DFT results

TaRbO₃ in Amm2 by SevenNet-l3i5 (machine-learned potential) → average volume per atom 13.7 Å³ per atom; vs lab value: TaRbO3 (C2/m): volume = 16.53 Å³/atom (diffraction)
AlGaPSb in R3m by GGA-PBE → lattice constant a 4.133 Å, c 20.38 Å, density ρ 4.121 g/cm³, mean nearest-neighbour distance 2.467 Å, shortest Sb–neighbor distance in the first coordination shell 2.598 Å, maximum first-shell Sb–neighbour separation r_max 2.692 Å
CuMg₂ in Fddd by r²SCAN → lattice constant a 5.203 Å, cell parameter along the b axis 8.949 Å, c 18.21 Å, density ρ 3.514 g/cm³, mean nearest-neighbour distance 2.659 Å, shortest Mg–neighbor distance in the first coordination shell 2.687 Å; vs lab value: a = 5.284, b = 9.07, c = 18.25 Å (diffraction, on the paper's own axes)
Ca5CdO6 in Cm, -1.5% uniaxial strain along [100] by GGA-PBE → CBM effective mass 0.43 m0
LiHNb₂O₆ in R3, at 3 GPa by TPSS → theoretical band gap 3.01 eV
SnZrBa₂O₆ in Fm-3m, at 8 GPa by GGA-PBE → theoretical minimum direct energy gap 4.760 eV; vs lab value: BaZr0.5Sn0.5O3 (alloy, Pm-3m) at ambient pressure: band gap = 4.2 eV (UV-vis diffuse reflectance at room temperature)
GeS₂ in Ibam by SCAN → CBM effective mass 0.64 m0
WNbCN in R3m by vdW-DF → average volume per atom 11.3 Å³ per atom
ordered Ta₀.₅Nb₀.₅N in P-3m1 by PET-OMAD-S (machine-learned potential) → G_VRH 179.7 GPa, Young's modulus (Voigt–Reuss–Hill average) 450.5 GPa, C11 525.9 GPa, C12 202.6 GPa, C13 186.4 GPa, C33 539.2 GPa
Ga₂NAs in P3m1, -1% biaxial strain in the (10-10) plane by GGA-PBE → density of states N(E) averaged over approximately E_F ± 0.2 eV 0.139 states/eV per atom, strain energy 1.857 meV/atom, mean in-plane normal stress in the tension-positive convention -1.657 GPa
TiCdCu₂Te₄ in I-42m by GGA-PBEsol (remark: doubtful: the gap is so narrow that the bands may be inverted) → hole eff. mass (directional harmonic avg.) 0.414 m0
Bi₄Te₂Se in R-3m, +1.6% uniaxial strain along [1-100] by GFN1-xTB (tight binding) → average volume per atom 30.0 Å³ per atom
Sc₂Ge₂Te₅ in P-3m1, P-3m1 order with 14% unlike pairs by DFT-LDA → average volume per atom 27.0 Å³ per atom
AlSb in F-43m by HSE → theoretical minimum direct energy gap 2.077 eV; vs lab value: smallest direct gap = 2.39 eV (zincblende, 0 K)
MgGeSe₂, freestanding sheet by GGA-PBEsol → ΔE_f -0.42 eV atom⁻¹
tausonite (TiSrO₃) by PET-OMAD-S (machine-learned potential) (remark: without LO-TO splitting) → maximum zone-center phonon frequency (no LO-TO splitting) 520 cm-1; vs lab value: highest zone-centre phonon = 546 cm⁻¹ (cubic perovskite, earlier experimental reports)
HgAg₂I₄ in I-4 by GGA-PBE → average volume per atom 40.3 Å³ per atom; vs lab value: volume = 36.01 Å³/atom (diffraction)
Hg2AsBr in P3m1 by PET-OMAD-S (machine-learned potential) → lowest optical-branch frequency at the BZ center (negative for an imaginary mode) 41.93 cm-1
Sc3In2N5 in I4/mmm by WC → theoretical band gap 0.26 eV
ilmenite-type ZnTiO3 in R-3 by r²SCAN → lowest optical-branch frequency at the BZ center (negative for an imaginary mode) 138.0 cm-1, orientationally averaged electronic relative permittivity ε_r,∞ 5.316, n_avg (long-wavelength limit, mean over directions) 2.306, optical anisotropy Δn (n_e − n_o) -0.226
ReNbS₄, freestanding sheet, +1.6% biaxial strain in its plane by CHGNet 0.3.0+D3(BJ) (machine-learned potential) → strain energy 4.619 meV/atom, average in-plane stress (tensile positive) 1.516 N/m
GeSi₄C₄Sn in P3m1 by GFN1-xTB (tight binding) (remark: without LO-TO splitting) → maximum zone-center phonon frequency (no LO-TO splitting) 816 cm-1
BiCo₂NO₆ in Cmcm by PBE+U → ΔE_f -1.00 eV atom⁻¹
GeSn₄S₂Te₃ in I4mm, at 1 GPa by HSE → theoretical minimum direct energy gap 0.306 eV